DFT results

At the PBE level, a two-dimensional (2D) nanosheet of ordered YCI0.5Br0.5 (uniaxial strain ε_yy = -1.5%, y in-plane and ⊥ shortest lattice vector) shows a unit-cell edge length a of 3.848 Å, a b-axis length of 7.065 Å, a mean NN distance of 2.217 Å, a geometric thickness (center to center of the outermost atoms) of 6.859 Å, a shortest Br nearest-neighbour distance of 2.898 Å and a longest Br bond length in the first coordination shell of 3.068 Å.
At the PBE level, potassium hexabromostannate (K2SnBr6) (Fm-3m) (at a pressure of 2 GPa) (remark: doubtful) shows a hole eff. mass (directional harmonic avg.) of 0.989 m₀.
At the LDA level, Al3As6Ga4N (R3m) (at a pressure of 1.5 GPa) shows a theoretical energy gap of 0.00 eV.
According to PET-OMAD-S (machine-learned potential), Ta3Nb2C5 (C2/m) has a Hill-averaged shear modulus G_H of 146.8 GPa, a VRH-averaged elastic modulus E of 377.8 GPa, a ν (Hill average) of 0.286, a polycrystalline longitudinal elastic wave velocity v_l of 6.412 km/s, a v_t (polycrystal) of 3.509 km/s and an elastic Debye temperature θ_D of 524.1 K.
According to PBEsol0, ZrO2 (Pca21) has a theoretical energy gap of 6.24 eV. Experimentally, ZrO2 (phase not stated) has a band gap of 5.8 eV (gate oxide).
At the AM05 level, zinc telluride (ZnTe) shows a theoretical energy gap of 1.26 eV. Measurements on it find a band gap of 2.26 eV (bulk).
According to PBE, ordered CdS0.25Se0.25Te0.5 (Pm) has a theoretical lowest direct bandgap of 0.326 eV.
At the WC level, NbO4Ti (P-4m2) shows a magnetization M of 0.15 Bohr magnetons per atom.
At the PET-OMat-S (machine-learned potential) level, MnFe3 (P4/mmm) shows a formation enthalpy of 0.04 eV/atom.
According to PBE, FeMo3N4 (P2/m) (-3% [010] uniaxial strain) has an electronic density of states near the Fermi level (within about 0.2 eV) of 0.589 states/eV per atom, a spin polarization near the Fermi level of -2.67 %, a maximum site-projected spin moment of 2.652 μ_B, an energy relative to the unstrained structure of 11.88 meV/atom and a uniaxial stress (tension positive) of -12.84 GPa.
At the MS2 level, cubic perovskite calcium ferrate(IV) (Pm-3m) (remark: doubtful: the k-mesh, or the interpolation on it, may be too coarse) shows a maximum site-projected spin moment of 2.880 μ_B. In the lab, CaFeO3 (Pnma) shows an ordered moment of 3.5 μB (for Fe, the larger of two Fe moments, in a spiral model, at 15 K, by neutron diffraction, on a powder).
At the PBEsol+D3(BJ) level, rock-salt KCl (Fm-3m) shows an average volume per atom of 28.4 A^3/atom. Experimentally, KCl (Fm-3m) has a volume of 31.08 Å³/atom (298 K, diffraction).
According to MACE-MPA-0 (machine-learned potential), Sr2ZrRuO6 (C2/m) (remark: without LO-TO splitting) has a highest phonon wavenumber at q = 0 (without LO–TO splitting) of 715 cm⁻¹.
According to PBE+D3, ordered InGa0.5Al0.5O3 (R3) has a formation enthalpy of -1.97 eV/atom.
At the EAM (force field) level, Co2Cu3 (R-3m) shows a Hill-averaged shear modulus G_H of 55.28 GPa, a VRH-averaged elastic modulus E of 146.6 GPa, a C11 of 243.5 GPa, a C12 of 104.9 GPa, a C13 of 79.35 GPa and a C33 of 246.7 GPa.
At the WC level, Li2HfWO6 (P4/m) (remark: doubtful) shows an effective mass of electrons of 0.66 m₀.
According to MACE-MPA-0 (machine-learned potential), Nb2O9Pb3Zr (P4mm) (+1.6% [001] uniaxial strain) has an energy relative to the unstrained structure of 1.260 meV/atom and a uniaxial stress (tension positive) of 1.609 GPa.
At the GFN1-xTB (tight binding) level, ordered NbW0.5Mo0.5S4 (P3m1) ((0001) in-plane biaxial strain of +2%) (remark: doubtful: it relaxed to a cell whose proportions differ from the given one's by over 8%) shows an average volume per atom of 17.4 A^3/atom.
At the revPBE level, AlInO3 (I4/mcm) (remark: doubtful) shows a hole eff. mass (directional harmonic avg.) of 2.377 m₀.
At the PBEsol level, ordered MnHf0.5Ti0.5O3 (R3) ((0001) in-plane biaxial strain of -1%) shows a maximum site-projected spin moment of 4.439 μ_B.
At the r2SCAN level, Ag3Sb (Pmm2) (-1% biaxial strain in the (100) plane) shows an average volume per atom of 19.6 A^3/atom. As measured, unstrained Ag3Sb (Pmm2) has a volume of 18.69 Å³/atom (diffraction).
At the PBE level, L12 Ir3Zr (Pm-3m) ((001) in-plane biaxial strain of -0.5%) shows an electronic density of states near the Fermi level (within about 0.2 eV) of 0.702 states/eV per atom, a Fermi-surface average of v_F of 5.034 10⁵ m/s, an energy relative to the unstrained structure of 1.015 meV/atom and a half-trace of the in-plane stress tensor (compression negative) of -2.015 GPa.
According to HSE06, HfTi3O8 (Cmmm) (+1.5% biaxial strain in the (010) plane) has a theoretical energy gap of 3.36 eV.
According to r2SCAN, In3Ni (P6_3/mmc) (remark: doubtful) has an electronic density of states near the Fermi level (within about 0.2 eV) of 0.417 states/eV per atom.
At the PBE level, a two-dimensional (2D) nanosheet of GeSb2Se2Te2 (in-plane strain: -1.5%, biaxial) shows a theoretical lowest direct bandgap of 0.751 eV.
At the SevenNet-0 (machine-learned potential) level, Nd2O3 (P-3m1) shows an average volume per atom of 15.7 A^3/atom. When Nd2O3 (P321) is measured, the volume is 15.35 Å³/atom (diffraction).
At the optB88-vdW level, silver aluminum oxide (AgAlO2) (I4mm) (at a pressure of 8 GPa) shows an average volume per atom of 13.2 A^3/atom. When AgAlO2 (P63/mmc) at ambient pressure is measured, the volume is 11.09 Å³/atom (diffraction).
At the PBEsol level, ordered In0.5Ga0.5CuO2 (P-3m1) (remark: doubtful) shows a direction-averaged optical dielectric constant of 5.724 and a static refractive index n(0) averaged over directions of 2.393.
At the PBEsol level, GeHfLi (I4/mmm) shows a formation enthalpy of -0.56 eV/atom.
At the PBEsol level, MgZn2Te3 (Imm2) (+1% biaxial strain in the (001) plane) shows a theoretical energy gap of 1.45 eV.
At the GFN1-xTB (tight binding) level, ordered Ga0.5Al0.5P (R3m) shows an average volume per atom of 21.9 A^3/atom.
At the PBE+D3 level, Ba2CuO5Tl (Tl-1201) ((001) biaxial strain, ε_∥ = +3%, ε_⊥ = 0) (remark: doubtful) shows an electronic density of states near the Fermi level (within about 0.2 eV) of 0.667 states/eV per atom.